First-principles data

## As2S5 [Fdd2]
r2SCAN+rVV10 results
calculated band gap E$_{g}$: 2.3 eV
observed: As2S5 (amorphous): optical gap = 2.2 eV (optical absorption edge)

## CaCu$_{3}$Rh$_{4}$O$_{12}$ (110) surface [Im$\bar{3}$]
r²SCAN results
surface energy σ: 1.5 J/m^2

## HgPdTeO6 [P-31c]
r2SCAN+rVV10 results
volume: 13 Å^3/atom

## CsDyCdSe$_{3}$ (011) surface [Cmcm]
r2SCAN+rVV10 results
surface energy σ: 0.5 J/m^2

## CuAlCr4S8 [F-43m], (110) surface
r²SCAN results
surface energy σ: 0.9 J/m^2

## chalcopyrite copper aluminium ditelluride
HSE06 results
calculated band gap E$_{g}$: 2.2 eV
observed: band gap = 2.06 eV (approximate)

## Na$_{2}$CdCl$_{4}$ [Pbam]
r²SCAN results
ΔE$_{f}$: -1.8 eV atom⁻¹

## Na6Ca3U2O12 [C2], (021) surface
r²SCAN results
remark: may be polar
surface energy σ: 0.9 J/m^2

## Fe$_{2}$GaSi [P4/mmm]
r²SCAN results
remark: the magnetic order is undecided
magnetization M: 0.1 Bohr magnetons per atom

## PaCF [C2/m]
HSE06 results
calculated direct band gap: 0.87 eV

## TlNbSe2 [P-6m2]
r2SCAN+DMFT at 600 K with a fixed double counting results
magnetic-ion character at the poorer band edge in DMFT, set to 0 if gapless or if a wide band determines the gap: 0.00 %

## tantalum tetratelluride (TaTe$_{4}$) [P4/mcc]
r2SCAN+rVV10 results
calculated band gap E$_{g}$: 0.0 eV
observed: band gap = 0 eV (metallic, no gap)